Relaxed structures from a DFT study of interstitial Ta in HfSiO4 (I41/amd)

They can include metastable forms and reference structures, such as a clean host or a free molecule. Learned potentials proposed many of the starting structures, and made any amorphous part.

A periodic cell (Hf16O64Si16Ta, charge -2, atomic moments summing to 0.7 μB), relaxed in r2SCAN with forces of up to 0.17 eV/Å left:
97
Lattice="6.5812 -6.5812 5.9708 6.5812 6.5812 5.9708 -6.5812 -6.5812 5.9708" pbc="T T T"
O -1.196 -1.597 2.649
O 1.223 -1.648 2.631
Hf 3.351 1.688 3.648
Si 0.03 -1.655 3.73
O 3.341 -2.897 4.036
O 3.266 -0.262 4.047
O -0.035 -2.905 4.769
O 0.019 -0.416 4.786
Hf 0.064 -4.979 5.183
Si 3.043 -2.095 5.437
O 2.098 -5.26 5.521
O -4.503 -4.899 5.604
O -2.061 -4.942 5.565
O 4.495 -4.846 5.62
O 4.594 1.821 5.585
O 2.125 2.113 5.667
Ta 1.976 -0.096 5.895
O 4.525 -1.835 6.259
O 2.413 -3.208 6.509
Si -3.264 -4.897 6.651
Si 3.236 -4.728 6.715
Hf 0.02 -1.786 6.741
Hf 6.528 -1.641 6.683
Si 3.417 1.902 6.678
Hf 6.606 4.953 6.71
O 0.032 -6.218 7.13
O 6.602 -6.133 7.098
O -0.053 -3.833 7.074
O 6.612 -3.71 7.13
O 6.578 0.451 7.069
O 6.6 2.889 7.124
O 3.298 0.554 7.629
O -3.244 -6.103 7.72
O -3.235 -3.678 7.728
O 3.208 -6.062 7.753
O 3.425 3.001 7.841
O 3.818 -3.811 8.066
Hf 3.286 -1.752 8.126
Hf 3.305 -8.091 8.188
Si 0.043 -4.995 8.187
Si 6.618 -4.933 8.199
Si 6.586 1.649 8.166
Hf -3.271 -8.151 8.266
O -1.195 -8.218 8.599
O 1.238 -8.235 8.603
O 1.225 -1.801 8.629
O -1.197 -1.65 8.619
O 7.817 -1.62 8.61
O 5.383 -1.547 8.572
O 7.86 -4.873 9.244
O 5.371 1.614 9.235
O 7.806 1.649 9.231
O 5.472 -5.069 9.34
O -1.16 -4.945 9.263
O 1.265 -4.903 9.254
Si 0.014 -8.228 9.677
Hf 3.38 -4.91 9.71
Si 0.017 -1.657 9.695
Si 6.579 -1.61 9.656
Hf 9.882 1.626 9.675
Hf 3.314 1.681 9.676
O 9.955 -0.423 10.043
O 3.308 -9.425 10.139
O 3.293 -6.996 10.088
O 9.934 -2.796 10.053
O 3.269 -0.405 10.053
O 3.258 -2.867 10.213
O 0.031 -9.447 10.747
O 0.008 -7.004 10.745
O 6.54 -2.821 10.734
O 0.04 -0.407 10.738
O 0.004 -2.843 10.803
O 6.561 -0.419 10.751
Hf -0.024 -11.498 11.187
Si 3.29 -8.198 11.19
Hf 0.052 -4.922 11.157
Hf 6.589 -4.878 11.155
Si 3.285 -1.585 11.186
Si 9.896 -1.6 11.156
O 2.078 -4.935 11.611
O 4.523 -4.947 11.61
O 8.667 -1.622 12.221
O 11.105 -1.57 12.25
O 2.063 -8.193 12.253
O 4.505 -8.148 12.263
O 4.518 -1.572 12.252
O 2.075 -1.549 12.277
Hf 6.581 -1.653 12.648
Si 3.3 -4.893 12.673
O 6.709 -6.171 13.116
O 6.535 -3.709 13.096
O 3.301 -6.114 13.747
O 3.304 -3.666 13.715
Hf 3.312 -8.19 14.154
Si 6.612 -4.925 14.168
O 5.394 -4.966 15.237
O 7.838 -4.881 15.222

A periodic cell (Hf16O64Si16Ta, charge +4, atomic moments summing to 0.9 μB), relaxed in r2SCAN with forces of up to 0.19 eV/Å left:
97
Lattice="6.5812 -6.5812 5.9708 6.5812 6.5812 5.9708 -6.5812 -6.5812 5.9708" pbc="T T T"
O 1.27 -1.799 2.599
O -1.142 -2.042 2.722
Si 0.166 -1.84 3.75
Hf 3.32 1.673 3.742
O 3.26 -0.416 4.131
O 3.288 -2.854 4.157
O -0.247 -0.324 4.268
O 0.134 -2.847 4.958
Hf -0.009 -4.972 5.245
Si 3.28 -1.624 5.225
O -4.535 -4.973 5.644
O -2.088 -4.899 5.648
O 2.063 -4.921 5.627
O 2.055 1.593 5.636
O 4.499 1.608 5.64
O 4.542 -4.878 5.683
O 2.042 -1.562 6.29
O 4.5 -1.65 6.304
Hf 6.717 4.759 6.626
Si -3.31 -4.907 6.727
Si 3.265 -4.797 6.675
Hf 6.595 -1.612 6.692
Si 3.277 1.552 6.692
Hf 0.017 -1.724 6.851
O 6.689 -3.69 7.021
O -0.006 -6.17 7.121
O 6.573 0.405 7.144
O 6.581 2.794 7.091
O -0.005 -3.745 7.194
O 6.52 -6.179 7.366
O -3.333 -6.121 7.811
O 3.298 -6.053 7.789
O -3.306 -3.682 7.806
O 3.18 -3.652 7.809
O 3.312 0.395 7.806
O 3.264 2.758 7.78
Hf 3 -8.511 8.183
Hf -3.259 -8.206 8.215
Si -0.033 -4.982 8.225
Si 6.721 -4.721 8.205
Hf 3.317 -1.603 8.199
Si 6.579 1.612 8.226
O -1.256 -8.216 8.61
O 1.114 -8.181 8.616
Ta 5.003 -6.721 8.553
O 5.387 -1.679 8.604
O 7.826 -1.667 8.629
O -1.204 -1.62 8.65
O 1.226 -1.621 8.664
O 5.311 -4.784 9.141
O -1.23 -4.974 9.309
O 1.18 -4.991 9.315
O 7.812 -4.761 9.347
O 5.368 1.668 9.309
O 7.798 1.663 9.29
Si -0.086 -8.219 9.709
Si 0.003 -1.621 9.732
Si 6.597 -1.639 9.689
Hf 3.299 1.613 9.727
Hf 9.868 1.67 9.679
Hf 3.122 -4.732 9.789
O 3.475 -7.014 10.025
O 3.191 -9.45 10.12
O 3.284 -2.789 10.133
O 3.339 -0.395 10.11
O 9.997 -2.83 10.201
O 9.899 -0.389 10.154
O -0.015 -9.449 10.738
O -0.038 -7.019 10.792
O 0.009 -2.881 10.778
O 6.539 -2.853 10.785
O 6.591 -0.432 10.776
O -0.007 -0.447 10.864
Hf 0.007 -11.479 11.086
Si 3.336 -8.225 11.195
Hf -0.043 -4.992 11.209
Hf 6.599 -4.864 11.226
Si 3.327 -1.572 11.201
Si 9.926 -1.585 11.245
O 4.491 -4.913 11.549
O 2.066 -4.916 11.62
O 4.567 -8.235 12.246
O 2.101 -8.126 12.234
O 8.649 -1.697 12.267
O 2.102 -1.603 12.255
O 4.518 -1.607 12.279
O 11.093 -1.468 12.47
Si 3.313 -4.927 12.691
Hf 6.534 -1.637 12.661
O 6.563 -6.173 12.994
O 6.591 -3.732 13.09
O 3.312 -6.143 13.765
O 3.321 -3.704 13.754
Si 6.578 -4.986 14.133
Hf 3.301 -8.199 14.202
O 5.377 -4.977 15.236
O 7.796 -4.985 15.221

A periodic cell (Hf16O64Si16Ta, charge +4, atomic moments summing to 0.9 μB), relaxed in r2SCAN with forces of up to 0.19 eV/Å left:
97
Lattice="6.5812 -6.5812 5.9708 6.5812 6.5812 5.9708 -6.5812 -6.5812 5.9708" pbc="T T T"
O 1.212 -1.461 2.561
O -1.223 -1.745 2.657
Si 0.001 -1.6 3.732
Hf 3.362 1.663 3.762
O 3.314 -0.445 4.085
O 3.311 -2.87 4.156
O 0.101 -2.835 4.77
O -0.009 -0.369 4.783
Hf 0.033 -4.922 5.2
Si 3.3 -1.623 5.227
O -2.044 -4.828 5.528
O 2.054 1.627 5.531
O 4.44 -4.936 5.598
O 4.495 1.655 5.627
O 2.051 -4.945 5.651
O -4.534 -4.998 5.873
O 2.084 -1.624 6.301
O 4.523 -1.614 6.291
Si 3.257 -4.938 6.733
Si -3.076 -4.796 6.712
Hf 0.027 -1.635 6.739
Hf 6.602 -1.613 6.722
Si 3.24 1.642 6.67
Hf 6.297 4.645 6.69
Ta -5.075 -6.514 7.06
O -0.034 -6.13 7.112
O -0.021 -3.691 7.137
O 6.428 -3.666 7.077
O 6.592 0.389 7.117
O 6.627 2.76 7.123
O 6.184 -6.077 7.201
O -3.139 -6.206 7.648
O 3.314 -6.149 7.816
O 3.308 -3.72 7.798
O 3.249 0.44 7.772
O 3.241 2.86 7.758
O -3.116 -3.705 7.855
Hf 3.258 -8.218 8.234
Si 0.006 -4.921 8.196
Si 6.386 -4.77 8.228
Hf 3.316 -1.649 8.186
Si 6.589 1.56 8.216
Hf -3.087 -8.395 8.296
O -1.144 -8.233 8.641
O 1.25 -8.179 8.618
O 7.81 -1.676 8.609
O 5.373 -1.648 8.636
O 7.902 -5.183 8.746
O 1.256 -1.618 8.661
O -1.185 -1.52 8.709
O 5.359 1.63 9.245
O -1.208 -4.978 9.292
O 1.213 -4.926 9.284
O 7.789 1.608 9.299
O 5.38 -4.802 9.436
Hf 3.329 1.652 9.593
Si 0.073 -8.19 9.708
Hf 3.255 -4.945 9.723
Si 6.602 -1.656 9.703
Hf 9.816 1.602 9.717
Si 0.061 -1.592 9.752
O 3.253 -9.471 10.121
O 3.328 -7.023 10.126
O 3.305 -2.873 10.105
O 9.82 -2.88 10.113
O 9.835 -0.437 10.119
O 3.348 -0.394 10.161
O 0.042 -9.415 10.762
O 0.038 -6.999 10.786
O -0.052 -2.869 10.774
O 6.665 -2.894 10.768
O 6.577 -0.436 10.782
O 0.177 -0.424 10.978
Hf -0.177 -11.382 11.104
Si 3.319 -8.245 11.205
Hf 0.008 -4.984 11.168
Si 3.43 -1.671 11.153
Si 9.778 -1.659 11.17
Hf 6.502 -4.919 11.329
O 2.057 -4.943 11.599
O 4.481 -4.941 11.672
O 2.105 -8.269 12.289
O 4.545 -8.242 12.284
O 4.574 -1.756 12.288
O 10.985 -1.672 12.258
O 2.174 -1.638 12.267
O 8.622 -1.624 12.284
Si 3.244 -4.969 12.703
Hf 6.624 -1.619 12.677
O 6.607 -6.14 13.128
O 6.606 -3.71 13.142
O 3.253 -6.166 13.787
O 3.235 -3.756 13.794
Hf 3.318 -8.197 14.191
Si 6.606 -4.933 14.21
O 5.346 -4.927 15.256
O 7.78 -4.942 15.342

A periodic cell (Hf16O64Si16Ta, atomic moments summing to 0.7 μB), relaxed in r2SCAN:
97
Lattice="6.5812 -6.5812 5.9708 6.5812 6.5812 5.9708 -6.5812 -6.5812 5.9708" pbc="T T T"
O 0.544 0.42 1.312
O 1.259 -1.762 2.672
O -1.197 -1.611 2.674
Si 0.044 -1.661 3.737
Hf 3.363 1.631 3.766
O 3.34 -2.882 4.133
O 3.291 -0.441 4.148
O -0.043 -2.866 4.812
O 0.06 -0.418 4.786
Hf -0.055 -4.95 5.182
Si 3.298 -1.666 5.215
O 1.982 -4.787 5.503
O -2.074 -4.955 5.634
O -4.473 -4.922 5.604
O 4.524 1.622 5.639
O 2.091 1.634 5.699
O 4.413 -4.956 5.753
O 2.07 -1.665 6.279
O 4.502 -1.673 6.31
Si -3.284 -4.949 6.717
Si 3.045 -4.842 6.683
Hf 0.007 -1.657 6.714
Hf 6.585 -1.64 6.705
Si 3.324 1.625 6.739
Hf 6.688 4.885 6.672
O -0.012 -6.159 7.115
O 0 -3.724 7.134
O 6.728 -3.693 7.114
O 6.571 0.403 7.115
O 6.547 2.829 7.096
Ta 4.943 -6.353 7.464
O 2.759 -6.164 7.629
O -3.263 -6.16 7.801
O -3.274 -3.725 7.785
O 3.157 -3.693 7.802
O 3.316 0.402 7.803
O 3.341 2.828 7.822
Hf 3.197 -8.277 8.248
Hf -3.275 -8.241 8.192
Si 0.01 -4.949 8.201
Si 6.843 -4.841 8.233
Hf 3.301 -1.642 8.213
Si 6.564 1.626 8.178
O 1.151 -8.282 8.625
O -1.245 -8.232 8.626
O 5.384 -1.672 8.607
O 7.816 -1.666 8.639
O -1.209 -1.633 8.626
O 1.227 -1.647 8.606
O 5.48 -4.953 9.168
O 7.796 1.634 9.219
O -1.2 -4.955 9.284
O 1.199 -4.923 9.315
O 5.364 1.622 9.279
O 7.908 -4.789 9.413
Hf 3.299 -4.985 9.621
Hf 9.847 1.642 9.645
Si -0.044 -8.265 9.715
Si 0.02 -1.654 9.691
Si 6.588 -1.666 9.703
Hf 3.279 1.628 9.708
O 3.282 -9.465 10.137
O 3.225 -7.033 10.107
O 3.354 -2.895 10.093
O 9.933 -2.866 10.105
O 3.314 -0.455 10.111
O 9.826 -0.417 10.133
O -0.047 -9.476 10.793
O -0.009 -7.037 10.779
O 0.022 -2.883 10.752
O 6.545 -2.882 10.784
O 0.075 -0.45 10.784
O 6.595 -0.441 10.77
Si 3.284 -8.238 11.199
Hf 0.028 -4.953 11.18
Hf 6.621 -4.939 11.243
Si 3.349 -1.685 11.173
Si 9.842 -1.661 11.182
Hf 0.011 -11.562 11.263
O 4.526 -4.99 11.546
O 2.082 -4.961 11.606
O 8.626 -1.766 12.244
O 11.081 -1.607 12.247
O 2.078 -8.231 12.285
O 4.514 -8.216 12.262
O 2.153 -1.703 12.263
O 4.549 -1.652 12.263
Si 3.322 -4.963 12.647
Hf 6.58 -1.658 12.696
O 6.572 -6.167 13.111
O 6.54 -3.747 13.123
O 3.316 -6.168 13.749
O 3.347 -3.749 13.737
Hf 3.298 -8.239 14.175
Si 6.564 -4.962 14.212
O 5.361 -4.989 15.313
O 7.803 -4.961 15.256

A periodic cell (Hf16O64Si16Ta, charge -2, atomic moments summing to 0.7 μB), relaxed in r2SCAN with forces of up to 0.15 eV/Å left:
97
Lattice="6.5812 -6.5812 5.9708 6.5812 6.5812 5.9708 -6.5812 -6.5812 5.9708" pbc="T T T"
O 1.225 -1.693 2.647
O -1.235 -1.517 2.668
Si 0.011 -1.617 3.721
Hf 3.43 1.662 3.712
O 3.296 -2.838 4.12
O 3.28 -0.405 4.124
O -0.032 -2.834 4.79
O 0.055 -0.389 4.774
Hf -0.019 -4.93 5.197
Si 3.288 -1.629 5.198
O 2.041 -4.891 5.527
O 4.66 -4.938 5.543
O -4.441 -4.868 5.576
O -2.069 -4.856 5.568
O 4.522 1.648 5.61
O 2.091 1.663 5.662
O 2.069 -1.614 6.269
O 4.513 -1.633 6.264
Si -3.247 -4.91 6.68
Hf 0.017 -1.67 6.71
Hf 6.596 -1.594 6.679
Si 3.319 1.646 6.712
Hf 6.643 4.941 6.677
Si 2.855 -5.182 6.922
O -0.315 -6.13 7.014
O 0.093 -3.737 7.113
O 6.757 -3.635 7.08
O 6.582 0.432 7.134
O 6.567 2.878 7.133
O 7.055 -6.102 7.162
Ta 4.846 -6.253 7.395
O -3.27 -6.14 7.744
O 3.102 -3.7 7.743
O -3.216 -3.703 7.777
O 3.324 0.418 7.775
O 3.366 2.862 7.784
O 1.743 -5.819 8.001
Hf -3.299 -8.227 8.168
Hf 3.141 -8.204 8.232
Si 0.216 -4.996 8.208
Si 6.841 -4.81 8.173
Hf 3.295 -1.696 8.175
Si 6.622 1.654 8.196
O 1.098 -8.283 8.568
O -1.284 -8.194 8.624
O 5.388 -1.651 8.561
O -1.196 -1.627 8.591
O 1.226 -1.615 8.623
O 7.827 -1.628 8.619
O 5.495 -4.929 9.127
O -1.122 -5.019 9.246
O 7.85 1.66 9.236
O 7.939 -4.8 9.338
O 5.401 1.656 9.27
Hf 3.184 -4.942 9.608
O 1.124 -4.411 9.557
Si -0.062 -8.184 9.682
Si 0.002 -1.608 9.692
Si 6.585 -1.641 9.659
Hf 3.324 1.668 9.674
Hf 9.941 1.667 9.748
O 3.288 -9.423 10.11
O 3.136 -7 10.121
O 3.39 -2.844 10.06
O 9.923 -2.839 10.114
O 3.315 -0.409 10.102
O 9.877 -0.42 10.094
O 0.035 -6.961 10.747
O 6.55 -2.855 10.73
O 0.056 -0.367 10.739
O 6.581 -0.421 10.722
O -0.014 -9.387 10.758
O -0.133 -2.755 10.831
Hf 0.036 -11.458 11.113
Si 3.326 -1.649 11.145
Si 3.279 -8.209 11.185
Hf 6.617 -4.913 11.176
Hf 0.026 -4.847 11.203
Si 9.863 -1.612 11.194
O 4.532 -4.958 11.543
O 2.067 -4.965 11.702
O 4.527 -8.188 12.23
O 2.116 -1.69 12.224
O 4.516 -1.662 12.243
O 8.613 -1.676 12.231
O 2.094 -8.222 12.295
O 11.103 -1.628 12.251
Hf 6.54 -1.584 12.646
Si 3.35 -4.94 12.673
O 6.572 -3.706 13.034
O 6.618 -6.15 13.07
O 3.365 -3.709 13.743
O 3.383 -6.151 13.764
Si 6.619 -4.911 14.119
Hf 3.309 -8.2 14.172
O 5.41 -4.896 15.186
O 7.84 -4.882 15.191

A periodic cell (Hf16O64Si16Ta, charge -2, atomic moments summing to 0.7 μB), relaxed in r2SCAN with forces of up to 0.15 eV/Å left:
97
Lattice="6.5812 -6.5812 5.9708 6.5812 6.5812 5.9708 -6.5812 -6.5812 5.9708" pbc="T T T"
O -1.225 -1.693 2.647
O 1.234 -1.517 2.669
Hf 3.398 1.639 3.637
Si -0.012 -1.617 3.721
O 3.294 -2.842 4.139
O 3.446 -0.419 4.15
O 0.031 -2.834 4.79
O -0.056 -0.389 4.774
Hf 0.02 -4.929 5.197
Si 3.302 -1.628 5.214
O -4.66 -4.937 5.543
O -2.04 -4.891 5.527
O 2.069 -4.856 5.568
O 4.441 -4.868 5.576
O 2.049 1.624 5.572
O 4.514 1.617 5.732
O 2.054 -1.608 6.259
O 4.487 -1.641 6.324
Si 3.247 -4.91 6.68
Hf -0.017 -1.67 6.71
Hf 6.567 -1.594 6.679
Si 3.231 1.641 6.703
Hf 6.52 4.941 6.677
Si -2.854 -5.183 6.922
O 0.315 -6.13 7.015
O -0.092 -3.736 7.113
O 6.406 -3.634 7.08
O 6.58 0.432 7.134
O 6.596 2.878 7.133
O 6.107 -6.102 7.162
Ta -4.846 -6.253 7.394
O 3.27 -6.14 7.744
O -3.102 -3.7 7.743
O 3.216 -3.703 7.777
O 3.198 0.43 7.793
O 3.216 2.872 7.772
O -1.743 -5.819 8.002
Hf -3.141 -8.204 8.232
Hf 3.299 -8.227 8.168
Si -0.216 -4.996 8.208
Si 6.321 -4.809 8.173
Hf 3.272 -1.619 8.201
Si 6.541 1.655 8.196
O -1.098 -8.283 8.568
O 1.284 -8.194 8.624
O 7.774 -1.651 8.561
O -1.226 -1.615 8.623
O 1.196 -1.627 8.591
O 5.336 -1.628 8.619
O 7.668 -4.928 9.127
O 1.123 -5.019 9.247
O 5.312 1.66 9.236
O 5.224 -4.8 9.338
O 7.762 1.657 9.27
O -1.124 -4.411 9.557
Si 0.062 -8.184 9.682
Hf 3.151 -4.92 9.683
Si -0.002 -1.608 9.692
Si 6.577 -1.641 9.659
Hf 3.222 1.667 9.748
Hf 9.839 1.668 9.674
O 3.286 -9.419 10.091
O 3.302 -6.987 10.094
O 3.239 -2.839 10.114
O 9.772 -2.844 10.06
O 3.285 -0.42 10.093
O 9.848 -0.409 10.102
O -0.036 -6.961 10.747
O 6.612 -2.855 10.73
O -0.056 -0.367 10.739
O 6.581 -0.42 10.722
O 0.013 -9.387 10.758
O 0.131 -2.755 10.831
Hf -0.036 -11.458 11.113
Si 9.836 -1.649 11.145
Si 3.293 -8.21 11.169
Hf 6.545 -4.913 11.176
Hf -0.026 -4.847 11.203
Si 3.299 -1.612 11.194
O 2.059 -4.933 11.581
O 4.49 -4.918 11.633
O 2.068 -8.214 12.235
O 4.512 -8.196 12.24
O 4.55 -1.677 12.23
O 8.647 -1.662 12.243
O 11.046 -1.69 12.224
O 2.06 -1.627 12.25
Hf 6.623 -1.584 12.646
Si 3.263 -4.936 12.683
O 6.591 -3.706 13.034
O 6.545 -6.15 13.07
O 3.257 -6.163 13.746
O 3.215 -3.719 13.754
Hf 3.287 -8.277 14.145
Si 6.544 -4.911 14.119
O 5.322 -4.882 15.191
O 7.753 -4.896 15.187
